Compound, Space group, Case, Theory, Remark, Highest optical phonon frequency at Γ [cm-1], expt.
Ti2RuCoSb2, R3m, -, SevenNet-0 (machine-learned potential), without LO-TO splitting, 183, -
Al3GaBN5, R3m, -, PET-OMAD-S (machine-learned potential), without LO-TO splitting, 1102, -
PbZnTe2, P3m1, -, PET-OMat-S (machine-learned potential), without LO-TO splitting, 168, -
Hg2Cd2SSe3, P3m1, -, Stillinger-Weber (force field), without LO-TO splitting, 341, -
ordered Sn0.2Si0.8C, R3m, -, GFN1-xTB (tight binding), without LO-TO splitting, 862, -
Mg4LaIn3, P4/mmm, -, HISS, without LO-TO splitting, 244, -
hcp cadmium, P63/mmc, at 4.5 GPa, optB88-vdW, without LO-TO splitting, 142, -
RhAuCs2Cl6, Fm-3m, -, PET-OMat-S (machine-learned potential), without LO-TO splitting, 255, -
CuAg9, P4/m, -, EAM (force field), without LO-TO splitting, 179, -
GaNiW, Cmmm, -, SevenNet-l3i5 (machine-learned potential), doubtful: it relaxed to a cell whose proportions differ from the given one's by over 8%; without LO-TO splitting, 240, -
Al2Pd2La, P4/nmm, -, PET-OMAD-S (machine-learned potential), without LO-TO splitting, 298, -
CdNi2Sc, Fm-3m, -, SevenNet-l3i5 (machine-learned potential), without LO-TO splitting, 170, -
Zn2Cd5Te7, R3m, -, MACE-MPA-0 (machine-learned potential), without LO-TO splitting, 167, -
CoCs2SeSF, Cm, -, PET-OMat-S+D3(BJ) (machine-learned potential), without LO-TO splitting, 312, -
Pd2FeZr, I4/mmm, -, HSEsol, without LO-TO splitting, 237, -
SnGe2SiO8, P-4, -, MACE-MPA-0 (machine-learned potential), without LO-TO splitting, 942, -
Al2BeP2, P63/mmc, -, PBEsol, without LO-TO splitting, 464, -
In2ZnGeO6, P4/mmm, -, MACE-MPA-0 (machine-learned potential), without LO-TO splitting, 691, -
Hf2Cu4Te5S, Cm, -, MACE-MPA-0 (machine-learned potential), without LO-TO splitting, 266, -
YAg2AsO4, P2/m, -, MACE-MPA-0 (machine-learned potential), without LO-TO splitting, 459, -
C6H10N22O4, P-1, -, HSE06+D3(BJ), without LO-TO splitting, 3638, highest zone-centre phonon = 3417 cm⁻¹ (infrared)
Hf2ZrN, P4/nmm, -, HSE12s, without LO-TO splitting, 516, -
carbon dioxide (CO2), Pnma, at 2 GPa, HSE06+D3, without LO-TO splitting, 2492, "CO2 (alpha-CO2 (cubic), Pa-3): highest zone-centre phonon = 2344 cm⁻¹ (film, 65 K, infrared transmission spectroscopy)"
Nb8Mn, I4/mmm, -, GFN1-xTB (tight binding), without LO-TO splitting, 202, -
CdAg2SiO4, I-4, -, MACE-MPA-0 (machine-learned potential), without LO-TO splitting, 793, -
SnSrNa2Se4, I-42m, -, PET-MAD-S 1.6 (machine-learned potential), without LO-TO splitting, 231, -
AlWTa2, P4/mmm, -, optPBE-vdW, without LO-TO splitting, 293, -
Co2Ag3Cu3, Amm2, -, MACE-MPA-0 (machine-learned potential), without LO-TO splitting, 211, -
C18H10F2N2, P21/c, -, rVV10, without LO-TO splitting, 3448, -
Zn5MgTe6, P3m1, -, SevenNet-0 (machine-learned potential), without LO-TO splitting, 269, -
In2La2Ge2O, I4/mmm, -, PBEsol, without LO-TO splitting, 283, -
MgSr4S5, I4/mmm, -, PET-OMat-S (machine-learned potential), without LO-TO splitting, 339, -